crystal	symmetry	measured	method	atomic volume [Å3/atom]
Sn₂ZrBr₈	C2/m, no. 12	-	r2SCAN+rVV10	32.5
Sn₄Au₆Ba	P6̄, no. 174	-	r²SCAN	24.1
MgAgF₃	Pnma, no. 62	-	r²SCAN	11.9
InSeBr	P21/c	-	r2SCAN+rVV10	28.4
Ba2YS3	P-3m1	-	r2SCAN+rVV10	27.7
Au₂CaSb	Pmmm, no. 47	-	r²SCAN	23.3
Ba7H12At2	P-6	-	r²SCAN	21.6
Ni6Sn2P	P-62m	-	r²SCAN	13.1
Au₃MgSr₂Ge₄	P4̄m2, no. 115	-	r²SCAN	21.7
ZnAu₄Mg₂Ca	R3̄m, no. 166	-	r²SCAN	19.2
Ga₅In₃Ba₂	P4̄m2, no. 115	-	r²SCAN	25.4
RuCo₂Zr₈	C2/m, no. 12	-	r²SCAN	19.8
Rb4Ce3NpTe8	R-3m	-	r2SCAN+rVV10	39.5
Cu₃Sr₂O₄Br₂	I4/mmm, no. 139	volume = 18.22 Å³/atom (diffraction)	r2SCAN+U	18.3
Ga₂WTi₃	P4/mmm, no. 123	-	r²SCAN	15.8
NpKBr₆	C2/m, no. 12	-	r2SCAN+rVV10	36.0
In₂Pt₂RhY₃Ge	Amm2, no. 38	-	r²SCAN	20.7
Ni₆CrV	Pmm2, no. 25	-	r²SCAN	10.9
CsPtCuH6	P312	-	r²SCAN	13.7
NiSeO2	Pm	-	r2SCAN+U	13.3
ScTi3Co4	P4/mmm	-	r²SCAN	13.9
BiSnIn₂	P4mm, no. 99	-	r2SCAN+rVV10	27.7
CaNiSi	C2/m	-	r²SCAN	18.8
CsRb3Na2I6	C2/m	-	r2SCAN+rVV10	44.6